Calculated properties

formula, space group, case, experiment, functional, remark, result
ScAlN2, P3m1, -, -, DFT (PBEsol), doubtful, average electron effective mass 0.80 m₀
Mg, Fm-3m, -, "Mg (hcp, P63/mmc): bulk modulus 35.6 GPa (298 K, annealed)", DFT-LDA, -, incompressibility 39 GPa
monoclinic LiYO2, -, -1.2% [010] uniaxial strain, "LiYO2 (P21/c): a = 6.116, b = 6.189, c = 6.197 Å (structure determination, on the paper's own axes); unstrained LiYO2 (phase not stated): density 4.12 g/cm³", DFT (PBEsol), -, unit-cell parameter a 6.184 Å; b-axis length 6.018 Å; length of lattice vector c 6.290 Å; density 4.173 g cm⁻³; avg. NN distance rNN 1.976 Å; distance from yttrium to the closest atom in its first coordination shell 2.192 Å
La2YScO6, Amm2, at 10 GPa, -, DFT (r2SCAN), -, calculated bandgap energy 3.92 eV
NaCoZr2F11, C2/m, -, "volume 13.98 Å³/atom (293 K, diffraction)", DFT (PBE), -, volume 14.7 Å3/atom
2H-VSe2, -, -, -, PBE+D3(BJ), -, volume 19.2 Å3/atom
Lu2In2AlGaN6, Pm, lattice parameters set to Sc2In2AlGaN6 values, -, DFT (PBE), -, avg. NN distance rNN 2.180 Å; avg. NN distance at the Lu site (6 neighbors) 2.280 Å
Cd6Te5Se, P31m, +1.6% biaxial strain parallel to (0001), -, DFT (PBE), -, volume 35.8 Å3/atom
rock salt CrN, -, -, "bulk modulus 257 GPa (powder, 300 K, synchrotron X-ray diffraction in a large-volume press)", DFT-LDA, not the ground state, incompressibility 347 GPa
In5As3Sb2, I-4m2, -, -, DFT (PBEsol), -, volume 30.7 Å3/atom
Ru2PtNi, P2/m, -, -, MACE-MPA-0 (machine-learned potential), -, lowest optical phonon frequency at Γ (imaginary shown as negative) 66.45 cm^-1
GaInAsSb, Pmm2, -, -, DFT-LDA, -, volume 27.7 Å3/atom
YAlO3, R-3, under an applied pressure of 8 GPa, YAlO3 (P63/mmc) at ambient pressure: volume 12.34 Å³/atom (diffraction), DFT (PBEsol), -, volume 10.8 Å3/atom
B2 FeRh, Pm-3m, "-4.5% biaxial strain in the (001) plane, other dimensions held", "unstrained FeRh (ordered, Pm-3m): ordered moment 3.1 μB (for Fe, ferromagnetic phase, approximate)", DFT (PBE), -, density of electronic states g(E) within roughly 0.2 eV on either side of the Fermi level 1.084 states/eV per atom; average electron speed at the Fermi level 3.208 10⁵ m/s; spin polarization around the Fermi energy -55.96 %; highest spin moment of any atom 2.986 μ_B
Pt4Zn3Sn3, P2/m, -, -, DFT (PBE), -, density 11.67 g cm⁻³; avg. NN distance rNN 2.634 Å; unit-cell parameter a 5.485 Å; b-axis length 4.486 Å; length of lattice vector c 7.705 Å; β (conventional cell) 90.08 degrees
AgAuSc2O4, P-6m2, -, -, DFT (PBEsol), -, average electron effective mass 0.66 m₀
Ga3AlP3As, Cm, +3% biaxial strain parallel to (001), -, PET-OMat-S+D3(BJ) (machine-learned potential), -, volume 21.6 Å3/atom
HgGeSb2, R3m, +1.6% [0001] uniaxial strain, -, DFT (PBEsol), -, unit-cell parameter a 4.473 Å; length of lattice vector c 22.04 Å; density 6.742 g cm⁻³; avg. NN distance rNN 2.694 Å; distance from antimony to the closest atom in its first coordination shell 2.638 Å; longest Sb–X distance (X = first-shell neighbor) 2.826 Å
B2 MgAg, Pm-3m, +3% uniaxial strain along [110], -, PET-OMAD-S (machine-learned potential), -, lowest optical phonon frequency at Γ (imaginary shown as negative) 197.2 cm^-1
HfSi2, P6/mmm, -, HfSi2 (Cmcm): volume 16.23 Å³/atom (diffraction), DFT (PBEsol), -, volume 16.0 Å3/atom
Ir2Si, P63/mmc, under an applied pressure of 20 GPa, -, DFT (PBEsol), -, volume 12.8 Å3/atom
GaBAsSb, P3m1, -, -, DFT (r2SCAN), doubtful: it includes the strain energy of another functional's geometry, heat of formation 0.24 eV atom⁻¹
Ti6ZnSn, P-6m2, +1% biaxial strain parallel to (11-20), -, DFT (PBEsol), -, out-of-plane strain ε⊥ for the (11-20) orientation -0.842 %
InAlO3, R32, -, -, DFT (PBEsol), -, C33 293.6 GPa; C44 83.00 GPa; Poisson's ratio (Hill) 0.305; polycrystalline longitudinal sound velocity 7.346 km/s; transverse wave speed cT in a polycrystalline solid 3.892 km/s; Debye characteristic temperature from elastic data 589.7 K